Formula	Symmetry	System	Theory	Remark	Result	experiment
NiV₂	Fm3̄m	-	DFT (PBEsol)	-	electronic density of states near the Fermi level (within about 0.2 eV) 1.795 states/eV per atom	-
GeSi₅C₂	R3m	-1% biaxial strain in the (0001) plane	DFT-LDA	-	electronic density of states near the Fermi level (within about 0.2 eV) 0.257 states/eV per atom	-
Pb₂GeSn	P3m1	at 1 GPa	DFT-LDA	-	electronic density of states near the Fermi level (within about 0.2 eV) 0.361 states/eV per atom	-
LuNi2Si2	I4/mmm	-	DFT (PBEsol)	-	electronic density of states near the Fermi level (within about 0.2 eV) 0.589 states/eV per atom; ħω_p (directional average) 5.183 eV; basal-plane Drude plasma energy ħω_p 4.615 eV; intraband plasma frequency ω_p (E ∥ c) 6.165 eV; ⟨ρλ⟩ (orientational average) 9.322 10⁻¹⁶ Ω m²; ρλ perpendicular to the c-axis 11.40 10⁻¹⁶ Ω m²	-
La₂BiAlO₆	P4/mmm	-	DFT (PBE)	-	electronic density of states near the Fermi level (within about 0.2 eV) 0.373 states/eV per atom	-
NbRuCN	P3m1	-	DFT (PBEsol)	-	electronic density of states near the Fermi level (within about 0.2 eV) 0.612 states/eV per atom; mean magnitude of the group velocity on the Fermi surface 3.109 10⁵ m/s	-
hcp tin	-	at 3 GPa	DFT (r2SCAN)	-	electronic density of states near the Fermi level (within about 0.2 eV) 0.467 states/eV per atom	-
Li₂PbNP	P4/mmm	on the lattice of Li2PbNAs	DFT (PBE)	-	electronic density of states near the Fermi level (within about 0.2 eV) 0.584 states/eV per atom; shear modulus (VRH average) 29.63 GPa; Hill Young's modulus E_H 74.32 GPa; elastic constant C11 97.26 GPa; elastic constant C12 26.35 GPa; elastic constant C13 22.87 GPa	-
TaNbN	P4/nmm	-0.8% uniaxial strain along [110]	DFT (PBE)	-	electronic density of states near the Fermi level (within about 0.2 eV) 0.550 states/eV per atom	-
TiHf₂NbSi₄	Pmmm	+1.6% biaxial strain in the (100) plane	DFT (PBE)	-	electronic density of states near the Fermi level (within about 0.2 eV) 0.539 states/eV per atom	-
YP (yttrium monophosphide)	Fm3̄m	-	revPBE	-	electronic density of states near the Fermi level (within about 0.2 eV) 0.106 states/eV per atom	-
Pd3Fe	R-3m	on the lattice of Ni3Fe	DFT (PBEsol)	-	electronic density of states near the Fermi level (within about 0.2 eV) 0.947 states/eV per atom; mean magnitude of the group velocity on the Fermi surface 4.321 10⁵ m/s; spin polarisation near the Fermi level 13.14 %; highest spin moment of any atom 2.403 μ_B	unstrained Pd3Fe (ordered AuCu3 type, Pm-3m): ordered moment = 2.73 μB (for Fe)
PbB2CGe	Ima2	-	DFT (PBE)	-	electronic density of states near the Fermi level (within about 0.2 eV) 0.185 states/eV per atom	-
Hf4PtSi3	Pm	+4.5% biaxial strain in the (001) plane	DFT (r2SCAN)	-	electronic density of states near the Fermi level (within about 0.2 eV) 0.574 states/eV per atom	-
MnHg₂Ga₂	Fmmm	-	DFT (PBE)	not the ground state	electronic density of states near the Fermi level (within about 0.2 eV) 0.469 states/eV per atom; spin polarisation near the Fermi level -64.49 %; highest spin moment of any atom 1.518 μ_B	-
CsCl-type HfCo	-	-	DFT (PBEsol)	not the ground state	electronic density of states near the Fermi level (within about 0.2 eV) 1.073 states/eV per atom; mean magnitude of the group velocity on the Fermi surface 3.897 10⁵ m/s; spin polarisation near the Fermi level -13.53 %; elastic constant C11 220.2 GPa; elastic constant C44 53.28 GPa	-
NbTe₂ (niobium ditelluride)	R3m	-	DFT-LDA	-	electronic density of states near the Fermi level (within about 0.2 eV) 0.988 states/eV per atom; mean magnitude of the group velocity on the Fermi surface 2.404 10⁵ m/s	-
NbS₂ (niobium disulphide)	P3̄m1	on the lattice of PtS2	PBE+D3(BJ)	-	electronic density of states near the Fermi level (within about 0.2 eV) 0.899 states/eV per atom; mean magnitude of the group velocity on the Fermi surface 3.191 10⁵ m/s; shear modulus (VRH average) 40.99 GPa; Hill Young's modulus E_H 107.5 GPa; elastic constant C11 131.0 GPa; elastic constant C12 46.60 GPa	-
CaAl2Si2	P-3m1	+3% biaxial strain in the (0001) plane	DFT (PBEsol)	-	electronic density of states near the Fermi level (within about 0.2 eV) 0.188 states/eV per atom; strain energy E_s 17.90 meV per atom; mean in-plane stress σ_∥ (positive = tensile) 4.284 GPa	-
AgInCuSn	Pmn2₁	+3.6% shear strain between [100] and [010]	DFT (r2SCAN)	-	electronic density of states near the Fermi level (within about 0.2 eV) 0.347 states/eV per atom; strain energy E_s 2.194 meV per atom; shear stress 0.846 GPa	-
hcp magnesium metal	-	-3.6% biaxial strain in the (11-20) plane	DFT (PBEsol)	-	electronic density of states near the Fermi level (within about 0.2 eV) 0.390 states/eV per atom; mean in-plane stress σ_∥ (positive = tensile) -2.236 GPa	-
Ta₂SiS₂	-	nanosheet	DFT (PBE)	-	electronic density of states near the Fermi level (within about 0.2 eV) 0.334 states/eV per atom; average two-dimensional elastic modulus E_2D 117.0 N/m	-
CoNiGe	P3m1	on the lattice of PdNiGe	DFT (PBE)	-	electronic density of states near the Fermi level (within about 0.2 eV) 0.912 states/eV per atom; spin polarisation near the Fermi level -38.39 %; highest spin moment of any atom 1.279 μ_B; ħω_p (directional average) 4.005 eV; basal-plane Drude plasma energy ħω_p 4.231 eV; intraband plasma frequency ω_p (E ∥ c) 3.510 eV	-
PbSb	P6/mmm	on the lattice of SnSb	DFT (PBEsol)	-	electronic density of states near the Fermi level (within about 0.2 eV) 0.514 states/eV per atom; mean magnitude of the group velocity on the Fermi surface 13.80 10⁵ m/s	-
TiIr₂PdSi₄	Pm	-	DFT (PBEsol)	-	electronic density of states near the Fermi level (within about 0.2 eV) 0.345 states/eV per atom	-
C15 HfZn₂	Fd3̄m	-	DFT (PBE)	-	electronic density of states near the Fermi level (within about 0.2 eV) 1.145 states/eV per atom	-
rock-salt titanium mononitride	-	+1% biaxial strain in the (110) plane	DFT (PBEsol)	-	electronic density of states near the Fermi level (within about 0.2 eV) 0.412 states/eV per atom; mean magnitude of the group velocity on the Fermi surface 7.169 10⁵ m/s; strain energy E_s 3.429 meV per atom; mean in-plane stress σ_∥ (positive = tensile) 6.040 GPa	-
InPGe	P63/mmc	on the lattice of InBGe	DFT (PBEsol)	-	electronic density of states near the Fermi level (within about 0.2 eV) 0.427 states/eV per atom	-
CuCd₄As₃	P6̄m2	-	DFT (PBEsol)	-	electronic density of states near the Fermi level (within about 0.2 eV) 0.336 states/eV per atom	-
LaPbAlNbO₆	F4̄3m	+1% biaxial strain in the (111) plane	vdW-DF-cx	-	electronic density of states near the Fermi level (within about 0.2 eV) 0.503 states/eV per atom	-
Ti4Fe2CN	P-3m1	-	DFT (PBEsol)	-	electronic density of states near the Fermi level (within about 0.2 eV) 0.632 states/eV per atom; spin polarisation near the Fermi level -8.06 %; highest spin moment of any atom 0.928 μ_B	-
CaPbRu2O6	I-42m	-	DFT (PBE)	-	electronic density of states near the Fermi level (within about 0.2 eV) 0.572 states/eV per atom; spin polarisation near the Fermi level -38.74 %; highest spin moment of any atom 1.186 μ_B	-